Calculated properties

CaNa2GeO4 [P2_13] was studied in r2SCAN, where its D_calc equals 3.31 g/cm³, its E_hull (compound itself excluded from the hull) equals 111 meV/atom and its cohesive energy (E_coh) equals 4.60 eV per atom. Within r2SCAN+rVV10, AlCuMg [Pnma] is found to have a calculated VBM–CBM gap of 0.00 eV. Within r2SCAN+rVV10, elpasolite Cs2LiYCl6 [Fm-3m] is found to have a D_calc of 3.40 g/cm³, an E_hull (compound itself excluded from the hull) of -28 meV/atom and a cohesive energy (E_coh) of 4.08 eV per atom. When it is measured, the density is 3.31 g/cm³. In2Al2Si3O10 [Fdd2] was studied in r2SCAN+rVV10, where its magnetic moment per atom equals 0.00 μB per atom. Within r2SCAN, K2TlAgF6 [R3] is found to have a D_calc of 4.58 g/cm³, an E_hull (compound itself excluded from the hull) of 47 meV/atom and a cohesive energy (E_coh) of 3.45 eV per atom. Within r2SCAN+rVV10, AsTeCl [C2/m] is found to have a magnetic moment per atom of 0.00 μB per atom. CaTl2Se2 [R-3m] was studied in r2SCAN+rVV10, where its cell volume per atom equals 29.6 Å^3/atom. Within GW (G₀W₀@r2SCAN), 3R-ZrCl2 [R3m] (start: r²SCAN) is found to have a calculated VBM–CBM gap of 1.45 eV. KCuO [Cmcm] was studied in rev-vdW-DF2, where its cell volume per atom equals 21.4 Å^3/atom. In the lab, KCuO (I-4m2) shows a volume of 19.82 Å³/atom (diffraction). Al2MgGeAs4 [I-4] was studied in an independent-particle absorption spectrum (r2SCAN+rVV10, shifted to HSE06's gap), where its theoretical maximum solar cell efficiency for a film 100 nm thick equals 17.5 %, its Δn(589 nm) equals 0.050, its index of refraction n for 589 nm light equals 3.54 and its calculated absorption onset offset E_onset − Eg equals 0.22 eV. NbTaCl8 [C2] was studied in r2SCAN+rVV10, where its magnetic moment per atom equals 0.00 μB per atom. Within r2SCAN+rVV10, averaged at 300 K, cadmium dihydroxide (Cd(OH)2) [P-3m1] is found to have an avg. mh* of 1.20 m₀. Within HSE06, Sn2AgNaTe3 [R3m] is found to have a calculated minimum direct band gap of 0.92 eV. InTl2Dy [P4/mmm] was studied in r2SCAN, where its cell volume per atom equals 25.7 Å^3/atom. HfSb [Cmcm] was studied in r2SCAN, where its root mean square Fermi velocity equals 2.86 10⁵ m/s. Within isotropic Eliashberg theory in PBEsol, Y2Pt2Tl [P4/mbm] is found to have an isotropic Migdal–Eliashberg critical temperature of 1.1 K. Within HSE06, HfBa2S4 [I4/mmm] is found to have a calculated VBM–CBM gap of 1.66 eV. Within PBEsol, quasi-harmonic to first order, LiSi [I41/a] is found to have a PBEsol coefficient of linear thermal expansion (CLTE) at 300 K, averaged over the three axes of 16.1 10⁻⁶/K, a linear thermal expansivity α averaged from 300 K to 1000 K using the PBEsol functional of 18.1 10⁻⁶/K, a Grüneisen γ (PBEsol, 300 K) of 1.10 and a PBEsol thermal pressure coefficient at 300 K of 2.51 MPa/K. AcTe3 [Cmcm] was studied in r2SCAN+rVV10, where its D_calc equals 7.38 g/cm³, its E_hull (compound itself excluded from the hull) equals 11 meV/atom, its cohesive energy (E_coh) equals 4.09 eV per atom and its density of states at the Fermi level equals 0.20 per eV per atom. Ge2Te3Br4 [P-3m1] was studied in r2SCAN+D4, where its magnetic moment per atom equals 0.00 μB per atom. Within LDA, RhCuO2 [R-3m] is found to have a calculated VBM–CBM gap of 0.72 eV. Measurements on RhCuO2 (R-3m) find an optical gap of 1.9 eV (roughly, at an unstated temperature, by diffuse reflectance, on a powder). Sr3RuC4N4 [P-1] was studied in r2SCAN+rVV10, where its static k value equals 15.5. MoPoTe [Pnma] was studied in r2SCAN, where its static k value equals 16.8. Al2Pt5Y [I4/mmm] was studied in r2SCAN, where its formation energy equals -1.14 eV per atom. Hg7Sb2OF14 [P1] was studied in r2SCAN with independent particles and HSE06's gap, at long wavelengths, where its IPA birefringence Δn(0) in the static limit equals 0.349 and its index of refraction n(λ → ∞) at the independent-particle level equals 1.89. Within r2SCAN, CsRbN6 [P4/mbm] is found to have an ω_max(Γ) without LO-TO splitting of 2106 cm^-1, a phonon frequency ω of the strongest Raman-active mode with 120 < ω < 400 cm⁻¹ of 149 cm^-1, a Raman efficiency of the most intense line between 120 and 400 cm⁻¹ of 500.8 10⁻⁹ per cm and steradian, a total Raman scattering efficiency in the 120–400 cm⁻¹ range (excluding LO modes) of 502.3 10⁻⁹ per cm and steradian and a fraction of the full spectrum's integrated Raman intensity due to the strongest line from 120 to 400 cm⁻¹ of 36 %. Within r2SCAN, PdMg3Sr [P4/mbm] is found to have a cell volume per atom of 24.9 Å^3/atom. LiRhSeS [P3m1] was studied in r2SCAN, where its formation energy equals -0.91 eV per atom. Within r2SCAN+rVV10, La2BaSe4 [I-42d] is found to have a pressure dependence of the mean index of refraction d⟨n⟩/dP of 15.72 10⁻³ per GPa, a max. stress optical coefficient (SOC) of 13.21 per TPa, a highest AO figure of merit for longitudinal acoustic waves of 22.45 10⁻¹⁵ s³/kg and a maximum Brillouin figure of merit n⁷p²/(ρv) of 544 10⁻⁹ m² s/kg. Ga3AsS3 [Amm2] was studied in r2SCAN, where its m*_DOS,e equals 0.20 m₀, its lightest principal electron mass equals 0.17 m₀, its maximum directional electron effective mass equals 0.25 m₀, its energy of the next band above the CBM at the same k-point, relative to the CBM equals 0.13 eV, its hole DOS mass equals 5.24 m₀ and its smallest principal effective mass of holes equals 0.42 m₀. Within r2SCAN+rVV10, Au3TlSe2 [P-3m1] (remark: without LO-TO splitting) is found to have a highest-frequency Γ mode without LO–TO splitting of 246 cm^-1. Within r2SCAN+rVV10, SrGeSeS [P2_1] is found to have a pressure dependence of the mean index of refraction d⟨n⟩/dP of 49.62 10⁻³ per GPa, a max. stress optical coefficient (SOC) of 77.74 per TPa, a highest AO figure of merit for longitudinal acoustic waves of 268.62 10⁻¹⁵ s³/kg and a maximum Brillouin figure of merit n⁷p²/(ρv) of 4069 10⁻⁹ m² s/kg.